Q: What does r²SCAN give for a neutral Sn-on-Bi antisite (site 2 of 4) in a sheet of SnGeBi4Se4Te4 (28-atom cell) (remark: doubtful)?
A: The WF is 5.23 eV.

Q: What does r2SCAN+rVV10 give for the B8 Cr1 Mn1 (1 0 0) surface [C2/m] (t_film = 5.4 Å) (remark: doubtful)?
A: The WF is 5.38 eV.

Task: estimate the PBE result for a (001) film of NiAl2 (about 12 Å thick ({001} on the underlying tetragonal axes), with Ge for the outermost Al).
Answer: WF 4.78 eV

Q: What does PBEsol give for the Ge1 Hg2 Li4 Mg1 (11-20) surface [R3m] (t_film = 6.8 Å)?
A: The WF is 3.81 eV.

Q: What does PBEsol give for a nanosheet of Te4 Ti1 V1?
A: The WF is 4.75 eV.

Q: What does PBEsol give for the Co2 Si2 Zr1 (1 0 0) surface [I4/mmm] (t_film = 5.6 Å)?
A: The WF is 4.57 eV.

Task: estimate the LDA result for the Nb1 Sc1 Si2 (0 1 0) surface [Pmc21] (t_film = 5.2 Å).
Answer: WF 3.84 eV

Task: estimate the rev-vdW-DF2 result for a (110) surface slab of Cl6 Cs2 W1 (about 7 Å thick, with iodine in place of the outermost chlorine).
Answer: WF 4.44 eV

Q: What does PBE give for the trigonal Ti2C (11-20) surface [R-3m] (t_film = 4.6 Å)?
A: The WF is 3.26 eV.

Q: What does PBEsol give for the Co1 Ge1 Ni1 Si1 (1 0 0) surface [P21] (t_film = 4.5 Å)?
A: The WF is 4.68 eV.

Task: estimate the PBE result for the ordered Hf0.5Zr0.5N (1 1 0) surface [P4/mmm] (t_film = 4.6 Å).
Answer: WF 2.85 eV

Q: What does rev-vdW-DF2 give for a nanosheet of monoclinic MoTe2 (1L)?
A: The WF is 4.48 eV.
In the lab, MoTe2 (1T' (monoclinic), P21/m) shows a work function of 4.5 eV (film, UPS).

Q: What does vdW-DF-C09 give for a (001) film of Pt2GeSi (about 11 Å thick (on the ordered crystal's own axes), with Pb for the outermost Si)?
A: The WF is 3.81 eV.

Task: estimate the PBEsol result for the Ga1 In1 N1 Sb1 (11-20) surface [R3m] (t_film = 5.8 Å) (remark: doubtful).
Answer: WF 4.68 eV

Q: What does LDA give for a nanosheet of graphite (C) [P63/mmc] (layer count 5)?
A: The WF is 4.51 eV.
In the lab, C (graphene monolayer, P63/mmc) shows a work function of 4.4 eV (monolayer, UPS).

Q: What does LDA give for the Au2 Nb3 (0 0 1) surface [I4/mmm] (t_film = 22.7 Å)?
A: The WF is 5.11 eV.